Calculated properties

Li1 Nb1 (Pmma); DFT (PBEsol); energy of formation 0.5 eV per atom
w-BN, -1.5% uniaxial deformation along [11-20]; non-SCC DFTB (tight binding); volume 6 Å³ per atom [experiment: unstrained BN (F-43m): volume 5.91 Å³/atom (diffraction)]
ordered Ge0.5Si0.5O2 (P63), -1.5% uniaxial deformation along [0001]; DFT (PBEsol); mean transverse strain 0.590 %
ordered WS1.5Te0.5 (P3m1); PBE+D3(BJ); calculated band gap 0.5 eV
α-Si3N4, +1.5% uniaxial deformation along [1-100]; DFT (PBEsol); calculated band gap 4.4 eV [experiment: unstrained Si3N4 (P31c): optical gap 5.6 eV (powder, diffuse reflectance edge)]
InBP2 (P3m1), on the lattice of GaBP2; DFT (PBE); mean distance to the nearest neighbour 2.057 Å; mean distance from the In site to its 4 nearest neighbours 2.369 Å
wurtzite InP (P63mc), +3% uniaxial strain along [0001]; Vashishta (force field); energy relative to the unstrained cell 7.755 meV/atom; uniaxial stress, positive in tension 3.256 GPa
B1 C1 Nb1 V1 (R3m), at the lattice parameters of VNbCN; DFT (PBE) (remark: doubtful: the average over energy may be far from the value at the Fermi level itself, and can even change the other way); density of states within about 0.2 eV of the Fermi level 0.454 states/eV per atom
Cu1 Ni1 Ti1 W1 (P4mm); LDA (VWN); density of states within about 0.2 eV of the Fermi level 0.757 states/eV per atom; mean Fermi velocity 2.579 10⁵ m/s
B1 ScN, -0.8% uniaxial deformation along [110]; DFT (PBEsol); density 4.423 g/cm³; mean distance to the nearest neighbour 2.225 Å; shortest distance from N to its first shell of neighbours 2.225 Å; longest distance from N to its first shell of neighbours 2.236 Å; mean transverse strain 0.155 % [experiment: unstrained ScN (B1, Fm-3m): density 4.21 g/cm³]
ordered Mg0.25Zn0.75S (Pmm2); AM05; calculated band gap 2.2 eV [experiment: Mg0.25Zn0.75S (alloy, P63mc): band gap 3.95 eV (film, 300 K, optical transmission)]
zinc-blende GaP (F-43m); DFT (PBE); static permittivity 13 [experiment: static permittivity 11 (zincblende, 300 K)]
Al2 Ga3 N6 Sb1 (Cm); HSE06@PBE; calculated smallest direct gap 1.198 eV
demicheleite-(Cl) (BiSCl) (Pnma); PBE+D3(BJ); volume 25 Å³ per atom [experiment: volume 25.33 Å³/atom (diffraction)]
S (P3121); DFT (PBE) (remark: doubtful); volume 34 Å³ per atom [experiment: S (Fddd): volume 25.76 Å³/atom (298 K, diffraction)]
Cd1 O4 Sn1 Zn2 (Amm2); DFT (PBE); energy of formation -1.1 eV per atom
B20 NiSi; rSCAN; density of states within about 0.2 eV of the Fermi level 0.310 states/eV per atom
Ni (Fm-3m); PW91; net moment 0.6 μB per atom [experiment: saturation moment per atom 0.604 μB (extrapolated to 0 K)]
LiAg2Al (Fm-3m); r2SCAN meta-GGA; density of states within about 0.2 eV of the Fermi level 0.259 states/eV per atom; mean Fermi velocity 12.76 10⁵ m/s
Ba1 Hf2 O6 Sr1 (P4/mmm), at 3 GPa; HSE06 hybrid DFT; calculated band gap 5.2 eV
NbMoS2Se2 (P3m1), -1.2% biaxial strain in the (0001) plane; GFN1-xTB (tight binding); density of states within about 0.2 eV of the Fermi level 0.758 states/eV per atom; energy relative to the unstrained cell 2.234 meV/atom; mean in-plane stress, positive in tension -1.832 GPa
N3 Nb1 Ti1 V1 (Imm2), (100) in-plane biaxial strain of +4.5%, no out-of-plane cell relaxation; DFT-LDA (remark: doubtful); energy relative to the unstrained cell 83.62 meV/atom
In8 S1 Se1 Te6 (Cmm2); PET-OMat-S (machine-learned potential); energy of formation -0.3 eV per atom
In2AlPSb2 (Imm2); r²SCAN+rVV10; hole mass (harmonic mean over directions) 0.114 m_e
ordered Sn0.125Si0.875 (R3), at the lattice parameters of GeSi7; DFT (PBEsol); calculated band gap 0.0 eV
Hf1 Se4 W1, 2D form; DFT (PBE); mean distance to the nearest neighbour 2.592 Å; height between the outermost atoms 3.469 Å; lattice constant a 3.462 Å; lattice constant b 6.100 Å; mean distance from the Hf site to its 6 nearest neighbours 2.675 Å
N3 Nb2 Ta1 (C2/m), at 7.5 GPa; revPBE; density of states within about 0.4 eV of the Fermi level 0.406 states/eV per atom
O5 V1 W1 (Pmn21), +1.2% (001) biaxial strain; r2SCAN meta-GGA; volume 13 Å³ per atom
InTaCl8 (P2); PBE+D3(BJ); volume 28 Å³ per atom
β-CsPbI3; HSE06@PBE; calculated band gap 1.9 eV
Au5 Cu3 (I4/mmm), -0.8% uniaxial deformation along [110]; MACE-MPA-0 (machine-learned potential); volume 16 Å³ per atom
Au1 Co1 Mg1 (Amm2), at 10 GPa; r2SCAN meta-GGA; density of states at the Fermi level 0.480 states/eV per atom; spin polarisation near the Fermi level -35.93 %; largest spin moment on one atom 1.819 μB